Simulation summary

GeSi3C4 (space group #25) / r2SCAN+D3(BJ) / volume per atom: 10.6 A^3/atom
Co4HfZrSi4 (space group C2/m), +1.5% biaxial strain in the (100) plane / DFT-PBE / volume per atom: 13.7 A^3/atom
Cs6OCl4 (space group #167), under uniaxial strain of -1% in the [0001] direction / DFT-PBEsol / unit cell dimension a: 13.16 Å / lattice parameter c: 16.35 Å / crystal density: 3.879 g/cc / average nearest-neighbor distance ⟨dNN⟩: 3.047 Å / shortest Cl–neighbor distance in the first coordination shell: 3.368 Å / longest Cl–X distance (X = first-shell neighbor): 3.760 Å [expt.: unstrained Cs6OCl4 (R-3c): a = 13.247, c = 16.58 Å (diffraction)]
antimonselite (Sb2Se3), -2.25% biaxial (100) strain at constant perpendicular cell length / r2SCAN+D3(BJ) / average nearest-neighbor distance ⟨dNN⟩: 2.653 Å / shortest Sb–neighbor distance in the first coordination shell: 2.610 Å / longest Sb–X distance (X = first-shell neighbor): 2.985 Å
ScAlN2 (space group Cm), +3% uniaxial strain along [001], other dimensions held / PET-OMat-S (machine-learned potential) / E_strain: 4.891 meV/atom / uniaxial normal stress (compression negative): 4.333 GPa
W3Mo (space group P2/m), +4.5% shear strain between [001] and [010] / DFT-PBEsol / average nearest-neighbor distance ⟨dNN⟩: 2.677 Å / shortest Mo–neighbor distance in the first coordination shell: 2.675 Å / longest Mo–X distance (X = first-shell neighbor): 2.783 Å
SnGePb3 (space group #8) / MACE-MPA-0 (machine-learned potential) / volume per atom: 37.0 A^3/atom
YBi2O4Cl (space group #123) / HSE06@PBE / calculated bandgap: 2.42 eV [expt.: band gap = 2.5 eV (powder, diffuse reflectance)]